First-principles data

* alpha-quartz GeO2 [P3221]: DFT-LDA calculated VBM–CBM gap 3.7 eV; vs experiment: band gap 6.6 eV (hexagonal, quartz type)
* L12 Fe3Ga [Pm-3m], +3% uniaxial strain along [001]: PET-OMat-S (machine-learned potential) cell volume per atom 12 Å³ per atom; vs experiment: unstrained Fe3Ga (Pm-3m): volume 12.67 Å³/atom (diffraction)
* WSSe, 2D sheet, -2% biaxial strain in its plane: PBE+SOC calculated minimum vertical band gap 1.702 eV
* LiAlPI [R3m, No. 160]: PET-OMAD-S (machine-learned potential) (remark: without LO-TO splitting) highest phonon wavenumber at q = 0 (without LO–TO splitting) 540 cm-1
* cubic LAO, +0.5% biaxial strain in the (001) plane: LAK E_strain 0.436 meV per atom, mean in-plane normal stress in the tension-positive convention 1.875 GPa
* rock-salt AlAs [Fm-3m]: PET-MAD-S 1.6 (machine-learned potential) cell volume per atom 18 Å³ per atom; vs experiment: AlAs (F-43m): volume 22.67 Å³/atom (diffraction)
* Mo₄S₃Se₄Te [Cm, No. 8]: r2SCAN+rVV10 calculated VBM–CBM gap 0.7 eV
* MgSn₅O₆ [Cm, No. 8], +0.8% uniaxial strain along [010]: GGA-PBE cell length a 11.40 Å, unit-cell parameter b 5.525 Å, unit-cell edge length c 7.402 Å, density 5.232 g cm⁻³, mean distance to the closest neighbouring atom 2.144 Å, minimum first-shell coordination distance d_min of Sn 2.234 Å
* B1 rubidium fluoride, -1% biaxial strain in the (110) plane: HSE06@PBE calculated VBM–CBM gap 7.6 eV; vs experiment: unstrained RbF (NaCl structure, Fm-3m): band gap 10.3 eV
* CdMnS₂ [Cm, No. 8], +1.2% uniaxial strain along [100]: GGA-PBE cell length a 7.052 Å, unit-cell parameter b 4.053 Å, unit-cell edge length c 7.048 Å, density 4.059 g cm⁻³, mean distance to the closest neighbouring atom 2.440 Å, minimum first-shell coordination distance d_min of Cd 2.540 Å
* fcc cobalt, +2.4% biaxial strain in the (001) plane: GGA-PBE D(E) averaged from about 0.2 eV below to about 0.2 eV above EF 1.212 states/eV per atom, mean Fermi velocity ⟨vF⟩ 3.612 10⁵ m/s, near-EF spin polarization -74.37 %, maximum local spin moment 1.748 μ_B, E_strain 9.171 meV per atom, mean in-plane normal stress in the tension-positive convention 5.013 GPa; vs experiment: Co (cubic close-packed (fcc), nanocrystalline, Fm-3m): ordered moment 1.8 μB (film, 21.6 nm, for Co, 300 K, SQUID magnetometry)
* hexagonal sodium antimonide [P6₃/mmc, No. 194]: GLLB-SC calculated VBM–CBM gap 1.9 eV; vs experiment: band gap 1.1 eV (hexagonal, Na3As type, n-type)
* α-manganese telluride, -1% biaxial strain in the (0001) plane: DFT-LDA cell volume per atom 21 Å³ per atom; vs experiment: unstrained MnTe (P63/mmc): volume 25.08 Å³/atom (diffraction)
* Sr₂InTaO₆ [C2/m, No. 12], +1% biaxial strain in the (100) plane: PET-OMat-S+D3(BJ) (machine-learned potential) cell volume per atom 14 Å³ per atom; vs experiment: unstrained Sr2InTaO6 (C2/m): volume 13.61 Å³/atom (diffraction)
* CrN [I4/mmm], +2.25% shear strain between [110] and [001]: GGA-PBE magnetic moment per atom 0.0 μB per atom
* MgLa2O4 [I4/mmm]: GGA-PBE cell volume per atom 14 Å³ per atom
* Ti (titanium) [Fm3̄m, No. 225]: DFT-LDA cell volume per atom 16 Å³ per atom; vs experiment: Ti (P63/mmc): volume 17.66 Å³/atom (diffraction)
* Mg5HgO6 [Cmmm]: BLYP D(E) averaged from about 0.4 eV below to about 0.4 eV above EF 0.016 states/eV per atom
* InGaSSe, 2D sheet, +2% uniaxial strain along a shortest lattice vector, other dimensions held: PBEsol+D3(BJ) calculated VBM–CBM gap 1.3 eV
* moganite (silica) [C2/c, No. 15], -1% uniaxial strain along [001]: r²SCAN distance from silicon to the furthest atom in its first coordination sphere 1.622 Å, average transverse strain 0.029 %
* LiBiPb2O6 [R3], -1% biaxial strain in the (0001) plane: vdW-DF-C09 E_strain 1.542 meV per atom, mean in-plane normal stress in the tension-positive convention -1.742 GPa
* Pb2TiNbO6 [P4/mmm], at 2.5 GPa: GGA-PBEsol D(E) averaged from about 0.2 eV below to about 0.2 eV above EF 0.233 states/eV per atom
* Ag (silver) [R3̄m, No. 166], +3% uniaxial strain along [1-100], other dimensions held: r²SCAN D(E) averaged from about 0.2 eV below to about 0.2 eV above EF 0.270 states/eV per atom, mean Fermi velocity ⟨vF⟩ 13.95 10⁵ m/s, uniaxial normal stress (compression negative) 3.759 GPa
* TaSTe [R3m, No. 160], on the lattice of MoSTe: GGA-PBEsol D(E) averaged from about 0.2 eV below to about 0.2 eV above EF 1.272 states/eV per atom, mean Fermi velocity ⟨vF⟩ 1.958 10⁵ m/s
* AlPb₂NbO₆ [Pmm2, No. 25]: GGA-PBEsol hole effective mass (harmonic mean over directions) 0.459 mₑ
* CoAuSn₈ [C222, No. 21]: LAK (remark: doubtful: it includes the strain energy of another functional's geometry) formation energy 0.3 eV atom⁻¹
* MgSr2TeO6 [P4/mmm]: DFT-LDA cell volume per atom 13 Å³ per atom
* h-tungsten(VI) oxide [P6/mmm, No. 191]: PET-MAD-S 1.6 (machine-learned potential) C44 61.41 GPa
* YNbO₄ (yttrium niobate) [P2₁, No. 4], at 1.5 GPa: SevenNet-0 (machine-learned potential) cell volume per atom 12 Å³ per atom; vs experiment: YNbO4 (C2/c) at ambient pressure: volume 12.22 Å³/atom (diffraction)
* MnCo7 [Cmm2], +1% uniaxial strain along [100]: GGA-PBE cell length a 5.017 Å, unit-cell parameter b 8.189 Å, unit-cell edge length c 4.318 Å, density 8.752 g cm⁻³, mean distance to the closest neighbouring atom 2.466 Å, minimum first-shell coordination distance d_min of Mn 2.483 Å
* Ti₂CGe MAX phase: LAK calculated VBM–CBM gap 0.0 eV; vs experiment: band gap 0 eV (a metal, no gap)
* W2MoReS8 [Pmm2]: GFN1-xTB (tight binding) (remark: doubtful: it relaxed to a cell whose proportions differ from the given one's by over 8%) D(E) averaged from about 0.4 eV below to about 0.4 eV above EF 0.229 states/eV per atom, GH 25.56 GPa, Hill-averaged Young's modulus 66.62 GPa, νH 0.303